Cr₂YGe₂ [I4/mmm], using the YCr₂Si₂ cell parameters by r2SCAN meta-GGA → magnetic moment 0.00 Bohr magnetons per atom
RuCo6Ag3 [P3m1], +2.4% uniaxial strain along [1-100] by GGA-PBEsol → volume 12.8 Å³/atom
PuS [Pm-3m] by DFT-LDA → magnetic moment 2.80 Bohr magnetons per atom
MoW₅Ta [Fmm2] by r2SCAN meta-GGA → density of states within about 0.2 eV of the Fermi energy 0.382 states/eV per atom
ZrSnS2Se2 [C2/m] by r2SCAN+rVV10 → bulk elastic modulus 31 GPa
V5Pd [C2/m], -1.5% biaxial strain in the (001) plane by GGA-PBEsol → density of states within about 0.2 eV of the Fermi energy 0.879 states/eV per atom, E(ε) − E(0) 6.025 meV atom⁻¹, average of the two in-plane principal stresses (tension taken as positive) -4.944 GPa
Cu₃Ni₄Co [P2/m], (001) plane strained biaxially by -1% by GGA-PBEsol → magnetic moment 0.40 Bohr magnetons per atom
TaLaPb₂O₆ [R3̄] by GGA-PBEsol → lowest optical-branch frequency at the BZ center (negative for an imaginary mode) 56.44 cm^-1, ⟨ε_∞⟩ 6.173, directionally averaged long-wavelength refractive index 2.485, double refraction (n_e − n_o) 0.059
NbMoAl6 [P4/mmm], -4.5% uniaxial strain along [001] by HSEsol → calculated band gap E_g 0.00 eV
SnV [P6/mmm], (101̄0) plane strained biaxially by -1% by GGA-PBEsol → volume 19.0 Å³/atom
Hg₅MgSeTe₅ [P3m1] by PET-OMat-S (machine-learned potential) → volume 35.3 Å³/atom
Co₇W [I4/mmm] by PET-OMat-S (machine-learned potential) → bulk elastic modulus 190 GPa
GaAlNb₆ [Amm2] by LAK (remark: doubtful: it includes the strain energy of another functional's geometry) → formation energy -0.26 eV atom⁻¹
Ni₄SrBa₃O₈ [Imm2], [001] axis strained uniaxially by -0.5% by r2SCAN meta-GGA (remark: doubtful) → effective mass of electrons 5.67 m_e
Mg7In [P-6m2] by HSE06 hybrid DFT (remark: doubtful: the k-mesh, or the interpolation on it, may be too coarse) → density of states within about 0.2 eV of the Fermi energy 0.307 states/eV per atom
SnTa₂ZrSe₈ [P2/m], [010] axis strained uniaxially by +2% by r2SCAN+rVV10 (remark: doubtful: the cells may differ in a second way, such as a distortion that only some of them made, so their differences needn't come from the stated change) → lattice parameter a 8.943 Å, calculated density 6.625 g/cm^3, average nearest-neighbor distance ⟨d_NN⟩ 2.604 Å, shortest Zr–X distance (X in the first shell) 2.680 Å, longest Zr bond length in the first coordination shell 2.691 Å
Sr4AuAg3 [Pmm2] by SCAN+rVV10 (remark: doubtful: it includes the strain energy of another functional's geometry) → formation energy -0.47 eV atom⁻¹
NbHfSe₂Te₂ [C2/m], (100) plane strained biaxially by +1% by r2SCAN+rVV10 → density of states within about 0.2 eV of the Fermi energy 0.483 states/eV per atom, E(ε) − E(0) 1.768 meV atom⁻¹, average of the two in-plane principal stresses (tension taken as positive) 1.134 GPa
theta-Al₂O₃ [C2/m], [100] axis strained uniaxially by +2.4% by r2SCAN meta-GGA → volume 9.5 Å³/atom [expt.: unstrained Al2O3 (C2/m): volume = 9.37 Å³/atom (diffraction)]
MgSn2Bi2 [R-3m] by PET-MAD-S 1.6 (machine-learned potential) → formation energy 0.01 eV atom⁻¹
Ga₆AuLa [P4/mmm] by optB88-vdW (remark: doubtful: it includes the strain energy of another functional's geometry) → formation energy -0.42 eV atom⁻¹
Sn₄Pd₂Ni [Cm], (010) biaxial strain, ε_∥ = -4.5%, ε_⊥ = 0 by r2SCAN meta-GGA → average nearest-neighbor distance ⟨d_NN⟩ 2.605 Å, shortest Ni–X distance (X in the first shell) 2.595 Å, longest Ni bond length in the first coordination shell 2.729 Å
GaRhNbLi [F4̄3m] by GGA-PBEsol → lowest optical-branch frequency at the BZ center (negative for an imaginary mode) 191.7 cm^-1, double refraction (n_e − n_o) 0.000
ZnMgO₂ [Cm], (001) plane strained biaxially by -1.6% by rigid-ion Morse (force field) → E(ε) − E(0) 3.004 meV atom⁻¹, average of the two in-plane principal stresses (tension taken as positive) -2.557 GPa
HgSnSe [P21/m], on the lattice of HgGeSe by WC → density of states within about 0.2 eV of the Fermi energy 0.237 states/eV per atom
RuTa₂ [C2/m], uniaxially strained by +2.4% along [100], zero transverse strain by r2SCAN meta-GGA → average nearest-neighbor distance ⟨d_NN⟩ 2.691 Å, shortest Ru–X distance (X in the first shell) 2.680 Å, longest Ru bond length in the first coordination shell 3.365 Å
FeTa₅ [Cmmm], AFM, alternating (110) planes by GGA-PBEsol → volume 16.4 Å³/atom
AgCo₂Hf₂ [P4/mbm] by PET-OMat-S (machine-learned potential) → volume 16.2 Å³/atom
face-centered cubic Nb by r2SCAN meta-GGA → volume 18.7 Å³/atom [expt.: Nb (Im-3m): volume = 18.56 Å³/atom (diffraction)]
Sn₂ZrHf₂Se₁₀ [P3̄m1], (0001) plane strained biaxially by +1% by vdW-DF-cx → calculated band gap E_g 0.51 eV
CoFe₂B₂ [Immm] by GGA-PBEsol → calculated band gap E_g 0.00 eV
Al₃GaN₃Sb [Cm] by r2SCAN meta-GGA → average Ga-site bond length (3 nearest neighbors) 2.408 Å